formula	space group	functional	remark	result	measured
GdO(OH)	Pca21	r2SCAN+rVV10	-	largest atomic moment 6.85 μB; magnetisation 0.00 T; lead of parallel spins over the best other order -3 meV per magnetic atom	-
V2F7	P2/c	r2SCAN+D4	-	largest atomic moment 1.51 μB; magnetisation 0.00 T; lead of parallel spins over the best other order -4 meV per magnetic atom	-
LaMn3Ni2	P6/mmm	r²SCAN	the magnetic order is undecided	largest atomic moment 3.84 μB; magnetisation 0.00 T; size of the spin polarisation at Fermi level 0.0 %; lead of parallel spins over the best other order -41 meV per magnetic atom	-
CaMnGe	P4/nmm	PBE	-	largest atomic moment 3.32 μB; magnetisation 0.00 T; size of the spin polarisation at Fermi level 0.0 %; lead of parallel spins over the best other order -224 meV per magnetic atom	ordered moment 3.34 μB (powder, for Mn, neutron diffraction)
CuMoI4	Pmc21	HSE06+D3	-	largest atomic moment 2.15 μB; magnetisation 0.00 T; lead of parallel spins over the best other order -234 meV per magnetic atom	-
Rb2CoMnO4	I-4	r²SCAN	-	largest atomic moment 2.86 μB; magnetisation 0.00 T; size of the spin polarisation at Fermi level 100 %; lead of parallel spins over the best other order -296.8 meV per magnetic atom	-
Co5Be2B	I4/mmm	r²SCAN	the magnetic order is undecided	largest atomic moment 2.18 μB; magnetisation 0.78 T; size of the spin polarisation at Fermi level 25 %; lead of parallel spins over the best other order 3 meV per magnetic atom	-
Li5Ni13O18	I41/amd	r2SCAN+U	the magnetic order is undecided	largest atomic moment 1.53 μB; magnetisation 0.29 T; size of the spin polarisation at Fermi level 12 %; lead of parallel spins over the best other order -11 meV per magnetic atom	-
CrNbOF5	P1	r2SCAN+rVV10	-	largest atomic moment 2.45 μB; magnetisation 0.46 T; lead of parallel spins over the best other order 9 meV per magnetic atom	-
Na2MnFeO4	P2/m	r2SCAN+U	-	largest atomic moment 3.97 μB; magnetisation 0.00 T; lead of parallel spins over the best other order -14 meV per magnetic atom	-
LiMnVO5	R32	r2SCAN+U	-	largest atomic moment 2.48 μB; magnetisation 0.00 T; lead of parallel spins over the best other order -1 meV per magnetic atom	-
BaPa2TiN5	Immm	HSE06	-	largest atomic moment 0.08 μB; magnetisation 0.02 T	-
Nb3SeI6	Cm	r2SCAN+rVV10	-	largest atomic moment 0.38 μB; magnetisation 0.00 T; lead of parallel spins over the best other order -10.1 meV per magnetic atom	-
NiMnF6	P-31c	r2SCAN+U	-	largest atomic moment 2.56 μB; magnetisation 0.66 T; lead of parallel spins over the best other order 6 meV per magnetic atom	NiMnF6 (phase not stated): saturation moment per atom 0.569 μB (4.2 K)
BaLaMnO4	I4mm	r²SCAN	-	largest atomic moment 3.06 μB; magnetisation 0.00 T; lead of parallel spins over the best other order -10 meV per magnetic atom	-
MgCu2-type YbNi2	-	r²SCAN	-	largest atomic moment 0.27 μB; magnetisation 0.17 T; size of the spin polarisation at Fermi level 70 %; lead of parallel spins over the best other order 5 meV per magnetic atom	-
Rb4K2Fe2O5	C2/m	r²SCAN	-	largest atomic moment 3.10 μB; magnetisation 0.00 T; lead of parallel spins over the best other order -111 meV per magnetic atom	-
Cs2MnCl4	I4/mmm	r2SCAN+U	-	largest atomic moment 4.49 μB; magnetisation 0.00 T; lead of parallel spins over the best other order -24 meV per magnetic atom	ordered moment 4.9 μB (α (low-temperature, K2NiF4 type), for Mn, 4.2 K, neutron diffraction)
TiMnH4	R-3m	r²SCAN	-	largest atomic moment 3.30 μB; magnetisation 0.00 T; size of the spin polarisation at Fermi level 0.0 %; lead of parallel spins over the best other order -163 meV per magnetic atom	-
K2MnS2	Ibam	r²SCAN	-	largest atomic moment 4.06 μB; magnetisation 0.00 T; lead of parallel spins over the best other order -203 meV per magnetic atom	ordered moment 2.279 μB (orthorhombic K2MnS2 type, single crystal, for Mn, 4 K, single-crystal neutron diffraction)
SrLaCrO4	I4mm	r²SCAN	-	largest atomic moment 2.28 μB; magnetisation 0.00 T; lead of parallel spins over the best other order -105 meV per magnetic atom	SrLaCrO4 (tetragonal K2NiF4-type layered perovskite, I4/mmm): ordered moment 2.25 μB (single crystal, for Cr, 4 K, single-crystal neutron diffraction)
AgCoSeCl	I212121	r2SCANh	-	largest atomic moment 2.48 μB; magnetisation 0.00 T; lead of parallel spins over the best other order -47 meV per magnetic atom	-
cubic perovskite RbNiF3	-	r²SCAN	-	largest atomic moment 1.70 μB; magnetisation 0.00 T; lead of parallel spins over the best other order -100 meV per magnetic atom	RbNiF3 (P63/mmc): saturation magnetisation 0.125 T
Cs3CoO3(O2)	C2/m	r2SCAN+U	-	largest atomic moment 2.84 μB; magnetisation 0.05 T	-
LaMnO3	Pnma	r²SCAN	-	largest atomic moment 3.39 μB; magnetisation 0.78 T; size of the spin polarisation at Fermi level 100 %	ordered moment 3.7 μB (orthorhombic, for Mn, 4.2 K)
Ni2PdCl6	P2/c	PBE	-	largest atomic moment 1.47 μB; magnetisation 0.00 T	-
Sr2CaRuO6	P21/c	PBE	-	largest atomic moment 0.95 μB; magnetisation 0.00 T; size of the spin polarisation at Fermi level 0.0 %; lead of parallel spins over the best other order -3 meV per magnetic atom	-
stannite-type Cu2FeSnSe4	-	r²SCAN	-	largest atomic moment 3.29 μB; magnetisation 0.00 T; lead of parallel spins over the best other order -21 meV per magnetic atom	-
Mn3O5	C2/c	r2SCAN+U	-	largest atomic moment 3.34 μB; magnetisation 1.57 T; size of the spin polarisation at Fermi level 100 %; lead of parallel spins over the best other order 23 meV per magnetic atom	-
MnMoCl6	C2	r²SCAN	the magnetic order is undecided	largest atomic moment 4.32 μB; magnetisation 0.40 T; lead of parallel spins over the best other order 1 meV per magnetic atom	-
Mn6Fe3NiGa2	I-4m2	r²SCAN	the magnetic order is undecided	largest atomic moment 3.62 μB; magnetisation 0.41 T; size of the spin polarisation at Fermi level 56 %; lead of parallel spins over the best other order -92 meV per magnetic atom	-
Lu6Mn2Fe	P-62m	r²SCAN	-	largest atomic moment 4.11 μB; magnetisation 0.29 T; size of the spin polarisation at Fermi level 2 %; lead of parallel spins over the best other order -42 meV per magnetic atom	-